DFT results

Q: What does r2SCAN meta-GGA give for ScIn3N4 in Pm-3m, no. 221?
A: The theoretical largest E_g near the Fermi energy is 0.733 eV and the theoretical energy of the lowest unoccupied state relative to the highest occupied state is 0.733 eV.

Task: estimate the HSE06 hybrid DFT result for a sheet of Bi6Te6Se2S.
Answer: CBM depth below vacuum 4.50 eV

Task: estimate the DFT (PBEsol) result for a neutral native hafnium interstitial in HZO in P21/m, no. 11 (24-atom cell).
Answer: largest displacement magnitude among host-lattice atoms 0.236 Å

Task: estimate the PBEsol+D3(BJ) result for Ga substituting for Si in SiSSe in P3m1 (1 in 9) (remark: doubtful: the moment doesn't fit the electron count, so bands are partly filled on this k-mesh).
Answer: M_tot per cell 0.737 Bohr magnetons and max. atomic spin moment m_s 0.059 Bohr magnetons

Task: estimate the DFT-LDA result for a neutral tellurium-site vacancy in CrSeTe in P3m1, no. 156 (27-atom cell, from the pure elements) (remark: doubtful: it includes the strain energy of another functional's geometry).
Answer: defect formation enthalpy ΔH_f 1.49 eV

Task: estimate the PBE+D3 result for Ag in R-3m.
Answer: density of states within about 0.2 eV of the Fermi energy 0.274 states/eV per atom and average band velocity magnitude at E_F 12.99 10⁵ m/s

Q: What does DFT (PBEsol) give for CaLa3In4 in I4mm?
A: The cell volume per atom is 28.7 Å³/atom.

Q: What does DFT (PBEsol) give for a neutral tin-site vacancy in Zn2SnGeO6 in R3, no. 146 (40-atom cell)?
A: The M_tot per cell is 4.002 Bohr magnetons and the max. atomic spin moment m_s is 0.327 Bohr magnetons.

Q: What does DFT (PBEsol) give for the (100) surface plane of CaPd2Si2 in I4/mmm, no. 139 (8.3 Å film)?
A: The mean nearest-neighbor separation is 2.518 Å, the geometric slab thickness excluding atomic radii is 6.454 Å and the closest atom–atom distance is 2.369 Å.

Q: What does DFT (PBE) give for the (11-20) surface plane of GeSi2 in P3m1, no. 156 (3.9 Å film, hydrogen-capped)?
A: The CBM depth below vacuum is 2.67 eV.

Task: estimate the DFT (PBEsol) result for Au2AgPd5In2 in Pm, no. 6.
Answer: average nearest-neighbor distance around Ag (CN = 12) 2.877 Å and average nearest-neighbor distance around Pd (CN = 12) 2.858 Å

Task: estimate the SevenNet-0+D3(BJ) (machine-learned potential) result for arsenic substituting for oxygen in hafnium oxide in P-3m1, no. 164 (1 in 18).
Answer: substitutional energy 5.84 eV

Q: What does r2SCAN meta-GGA give for TbAl4 in Imma, no. 74?
A: The enthalpy of formation is -0.37 eV per atom.

Q: What does RPBE give for AgRu in P-6m2?
A: The density of states within about 0.2 eV of the Fermi energy is 1.383 states/eV per atom and the average band velocity magnitude at E_F is 3.459 10⁵ m/s.

Task: estimate the PBE0@PBE result for Lu2TaAsO8 in Cm.
Answer: theoretical E_gap 5.37 eV

Q: What does PBE+D3(BJ) give for the (110) surface plane of chalcopyrite magnesium silicon nitride (9.8 Å film) (remark: doubtful: it includes the strain energy of another functional's geometry)?
A: The γ_surf is 2.56 J/m2.

Q: What does HSE06 hybrid DFT give for the (001) surface of γ-SnF2 in P41212 (10.3 Å film) (remark: doubtful: the step to a band edge, which was taken from another method's bands, may not hold here)?
A: The CBM depth below vacuum is 2.21 eV.

Task: estimate the DFT (PBEsol) result for Sr4TeSe3 in Pm-3m, no. 221.
Answer: enthalpy of formation -1.95 eV per atom

Task: estimate the PET-MAD-S 1.6 (machine-learned potential) result for SnGe2SeTe2 in P3m1, no. 156.
Answer: cell volume per atom 28.3 Å³/atom

Q: What does PBEsol+D3(BJ) give for a free-standing 2D crystal of cadmium chloride in R-3m, no. 166 (3 layers)?
A: The energy of cleavage is 0.39 J/m2.

Task: estimate the DFT-LDA result for β-molybdenum disilicide.
Answer: cell volume per atom 13.1 Å³/atom
Experiment gives MoSi2 (I4/mmm) a volume of 13.42 Å³/atom (diffraction).

Q: What does DFT (PBEsol) give for nitrogen substituting for oxygen (site 2 of 5) in HfWO5 in Pm, no. 6 (20% N) (remark: doubtful)?
A: The density of states within about 0.4 eV of the Fermi energy is 0.571 states/eV per atom.

Q: What does PBEsol+D3(BJ) give for the (100) surface plane of InGa2Sb3 in I-4m2, no. 119 (6.6 Å film)?
A: The CBM depth below vacuum is 4.41 eV.

Task: estimate the DFT-LDA result for the (110) surface plane of Hg2SeTe in Pmc21, no. 26 (3.9 Å film) (remark: doubtful: it includes the strain energy of another functional's geometry).
Answer: γ_surf 0.22 J/m2

Q: What does PET-OMAD-S (machine-learned potential) give for PdPt in P4/nmm, no. 129?
A: The enthalpy of formation is -0.01 eV per atom.

Task: estimate the vdW-DF-cx result for a sheet of ScHO2 in Cmc21 (2 layers).
Answer: valence band maximum below the vacuum level 5.68 eV

Task: estimate the DFT (PBEsol) result for CrB-type NbB in Cmcm.
Answer: density of states within about 0.2 eV of the Fermi energy 0.242 states/eV per atom

Q: What does PBEsol+D3(BJ) give for Pb substituting for Ga in In3GaSe2S2 in P3m1 (under -3% of biaxial strain in the (0001) plane, 1 in 4) (remark: doubtful: it includes the strain energy of another functional's geometry)?
A: The substitutional energy is 1.46 eV.

Q: What does DFT (PBE) give for chalcopyrite copper aluminum ditelluride?
A: The enthalpy of formation is -0.34 eV per atom.

Task: estimate the DFT (PBEsol) result for the (100) surface plane of CdBiS2Br in C2/m, no. 12 (6.6 Å film).
Answer: CBM depth below vacuum 4.09 eV

Task: estimate the MACE-MPA-0 (machine-learned potential) result for MnNiAlSi in F-43m, no. 216.
Answer: modulus of rigidity (Hill average) 62.16 GPa, Young's modulus E in the Hill approximation 162.8 GPa, elastic stiffness c11 191.7 GPa, elastic stiffness c12 118.2 GPa, elastic stiffness c44 88.38 GPa and ν_H 0.310

Q: What does DFT-LDA give for the (10-10) surface plane of MnPdGe in P-62m, no. 189 (16.0 Å film)?
A: The theoretical E_gap is 0.00 eV.